Calculations on Sr₂HfRuO₆ (I4/m) (+0.8% uniaxial strain along [100]) with DFT (PBEsol) yield a volume of 12.7 Å³/atom. With DFT (r2SCAN), we obtain for Ba₂RuSnO₆ (P4/mmm) a density of states within about 0.2 eV of the Fermi level of 0.192 states/eV per atom, a spin polarisation near the Fermi level of -79.61 % and a largest spin moment on one atom of 1.489 μB. With DFT (PBEsol), we obtain for AgHg₂N (P4/mmm) a lowest optical phonon at the zone centre (negative if imaginary) of -35.10 cm⁻¹. Measurements on unstrained InP (zinc blende (B3), F-43m) find a highest zone-centre phonon of 306.9 cm⁻¹ (confocal micro-Raman). With RPBE, we obtain for InP (+1.5% biaxial strain in the (001) plane) (remark: without LO-TO splitting) a highest zone-center phonon frequency of 269 cm-1. Calculations on AgThCuS₃ (Cmcm) with SevenNet-0 (machine-learned potential) yield a volume of 21.6 Å³/atom. Calculations on Sr₂Ca₂As₂O (Imm2) with DFT (PBEsol) (remark: without LO-TO splitting) yield a highest zone-center phonon frequency of 406 cm-1. With DFT (LDA), we obtain for InGaN₂ (P3m1) (+0.75% biaxial strain in the (0001) plane) a strain normal to the (0001) plane of -0.458 %. With DFT (PBEsol), we obtain for Na₃ScAs₂ (Cmmm) a lattice constant a of 8.539 Å, a lattice constant b of 11.27 Å, a lattice constant c of 3.637 Å, a density of 2.502 g/cm³, a mean distance to the nearest neighbour of 2.764 Å and a shortest distance from Na to its first shell of neighbours of 2.825 Å. With DFT (PBE), we obtain for Ti₂CN (P4/mmm) (-0.8% uniaxial strain along [100]) a calculated band gap of 0.00 eV. With PBE+D3(BJ), we obtain for Sb₂TeSe (P3m1) (-1% biaxial strain in the (0001) plane) an energy relative to the unstrained cell of 1.523 meV/atom and a mean in-plane stress, positive in tension of -0.829 GPa. With DFT (PBE), we obtain for Hf₂MoN₃ (P3̄m1) a calculated band gap of 0.00 eV. Calculations on RuAl₂ (I4/mmm) (-1% biaxial strain in the (001) plane) with optB88-vdW (remark: without LO-TO splitting) yield a highest zone-center phonon frequency of 444 cm-1.